Simulation summary

Calculations on SrCO3 [No. 12] with HISS+SOC yield a computed smallest direct gap of 7.221 eV.
Calculations on Al5P2As3 [No. 119] with r2SCAN yield a computed smallest direct gap of 1.896 eV.
Calculations on MgB2GeN4 [No. 121] with evGW@r2SCAN yield a computed smallest direct gap of 4.786 eV.
Calculations on Ba4AsSe2Br [No. 10] with HSE06 yield a computed smallest direct gap of 1.130 eV.
With WC, we obtain for Mg2NaRbAs2 [No. 99] a computed smallest direct gap of 0.808 eV.
Calculations on Y6C3Se2S [C2/m] (+1.5% biaxial strain in the (001) plane) with r2SCAN+D3(BJ)-ATM yield a computed smallest direct gap of 0.502 eV.
Calculations on AlBN2 [No. 115] (at 4 GPa) with HSE06 yield a computed smallest direct gap of 4.517 eV.
Calculations on pyrochlore Sc2Si2O7 [Fd-3m] (-3% biaxial strain in the (111) plane, other dimensions held) with DD-RSH-CAM yield a computed smallest direct gap of 7.834 eV.
Calculations on ZnCdMg2O4 [No. 115] (+1% biaxial strain in the (001) plane) with HSE06 yield a computed smallest direct gap of 2.919 eV.
With HSE06, we obtain for Sr2AlNbO6 [I4/m] (+2.4% uniaxial strain along [110], other dimensions held) a computed smallest direct gap of 4.452 eV.
With QSGW, we obtain for LT-PtTiGe a computed smallest direct gap of 2.439 eV.
With HSE06, we obtain for NiCaF6 [No. 148] (+4.5% uniaxial strain along [1-100], other dimensions held) a computed smallest direct gap of 4.374 eV.
With HSE06, we obtain for ZnSrO2 [No. 166] (-1% biaxial strain in the (10-10) plane) a computed smallest direct gap of 4.524 eV. In experiments on ZnSrO2 (Pnma), the band gap is 3.95 eV (nanostructure, optical absorption edge).
Calculations on Lu2Se3 [C2/m] with ωB97X yield a computed smallest direct gap of 7.066 eV.
With HSE03, we obtain for scheelite-type YVO4 [I41/a] a computed smallest direct gap of 4.052 eV. Measurements on YVO4 (I41/amd) find a band gap of 3.7 eV (host lattice of activated phosphor).
With PBE0, we obtain for FePTe [No. 14] a computed smallest direct gap of 2.720 eV.
With r2SCAN0, we obtain for SrB2PtO6 [No. 148] (+3% biaxial strain in the (11-20) plane) a computed smallest direct gap of 5.097 eV.
With PBEsol, we obtain for Zn3STe2 [No. 21] a computed smallest direct gap of 0.424 eV.
Calculations on AlCuSe2 [No. 6] (at 0.5 GPa) with DD-r2SCANH yield a computed smallest direct gap of 2.307 eV. When AlCuSe2 (I-42d) at ambient pressure is measured, the band gap is 2.5 eV (optical absorption and thermoreflectance).
Calculations on SnSiSSe3 [P3m1] (on the lattice of SnGeSSe3) with LDA yield a computed smallest direct gap of 0.911 eV.
Calculations on M'-LuTaO4 [P2/c] (+1.2% biaxial strain in the (100) plane) with optB88-vdW yield a computed smallest direct gap of 4.500 eV.
Calculations on B2PAs [I-42d] (+1.6% biaxial strain in the (100) plane, other dimensions held) with r2SCAN yield a computed smallest direct gap of 1.613 eV.
With SOGGA11, we obtain for ZnGaInO4 [No. 160] (+1% biaxial strain in the (10-10) plane, other dimensions held) a computed smallest direct gap of 1.544 eV. When unstrained ZnGaInO4 (R-3m) is measured, the band gap is 3.5 eV (single crystal).
Calculations on Al2AuAgO4 [No. 187] (at 10 GPa) with sX-LDA yield a computed smallest direct gap of 3.317 eV.